Computed values

Task: estimate the PBE+U result for Mg2Mn9GaO16 (R3m).
Answer: V/N 11.4 Å3/atom

Task: estimate the EAM (force field) result for Fe₃Co₃Ni₂ (Pmmm).
Answer: V/N 11.3 Å3/atom

Q: What does PET-OMat-S (machine-learned potential) give for MoRu (P6̄m2)?
A: The V/N is 14.7 Å3/atom.

Task: estimate the vdW-DF-C09 result for CdHgSTe (P3m1).
Answer: V/N 29.9 Å3/atom

Q: What does Tersoff (force field) give for diamond-cubic Si (Fd-3m) (at 8 GPa)?
A: The V/N is 18.7 Å3/atom.
As measured, Si (Fd-3m) at ambient pressure has a volume of 20.02 Å³/atom (diffraction).

Q: What does PET-MAD-S 1.6 (machine-learned potential) give for Al₅InGa₂N₂As₆ (Pm)?
A: The V/N is 19.6 Å3/atom.

Q: What does MACE-MPA-0 (machine-learned potential) give for GePb₄ (R3̄m)?
A: The V/N is 38.1 Å3/atom.

Task: estimate the DFT (LDA) result for Sr₃ZrTi₂O₉ (P3̄m1).
Answer: V/N 12.2 Å3/atom

Q: What does DFT-PBEsol give for In₃PSb₂ (P3m1)?
A: The V/N is 31.4 Å3/atom.

Task: estimate the DFT-PBEsol result for La₃Ti₂N₃O₄ (I4̄m2) ((001)-plane biaxial strain: -3%).
Answer: V/N 12.6 Å3/atom

Task: estimate the DFT-PBEsol result for Sr₃Ca₃Au₂ZnHg (Amm2) ((001)-plane biaxial strain: +2.4%).
Answer: V/N 30.7 Å3/atom

Task: estimate the DFT (r2SCAN) result for hcp Mg (P6₃/mmc) (P = 1.5 GPa).
Answer: V/N 21.7 Å3/atom
Measurements on Mg (P63/mmc) at ambient pressure find a volume of 23.24 Å³/atom (diffraction).

Q: What does rVV10 give for WReS4 (P-6m2) (at 1 GPa)?
A: The V/N is 18.2 Å3/atom.

Q: What does SevenNet-l3i5 (machine-learned potential) give for Hf₅Nb₃C₈ (P4/mmm) (P4/mmm chemical order, 50% hetero-pairs)?
A: The V/N is 12.1 Å3/atom.

Q: What does DFT-PBEsol give for Mg₆S₄TeSe (P3) ((0001)-plane biaxial strain: -1.2%)?
A: The V/N is 24.4 Å3/atom.

Q: What does DFT-PBEsol give for Ga3PAs2 (Imm2)?
A: The V/N is 21.8 Å3/atom.

Q: What does r²SCAN+D3(BJ) give for ZrSe₂ (Fm3̄m)?
A: The V/N is 23.4 Å3/atom.

Task: estimate the DFT-PBEsol result for TiPtAl₂ (Pmn2₁).
Answer: V/N 15.0 Å3/atom

Task: estimate the rigid-ion Morse (force field) result for Zr₃TiO₈ (P4̄m2) (P = 2.5 GPa) (remark: doubtful).
Answer: V/N 10.7 Å3/atom

Q: What does PBE+D3(BJ) give for Cd₂PCl (R3m)?
A: The V/N is 27.6 Å3/atom.

Q: What does Stillinger-Weber (force field) give for Cd₂SSe (R3m)?
A: The V/N is 26.2 Å3/atom.

Q: What does DFT-PBE give for Li₂TaSbO₆ (P4/m)?
A: The V/N is 11.5 Å3/atom.

Q: What does DFT-PBEsol give for Ir₂PtNiSi₄ (Amm2) ((010)-plane biaxial strain: -1.2%)?
A: The V/N is 13.0 Å3/atom.

Q: What does DFT (r2SCAN) give for InAlPSb (Pmm2)?
A: The V/N is 27.3 Å3/atom.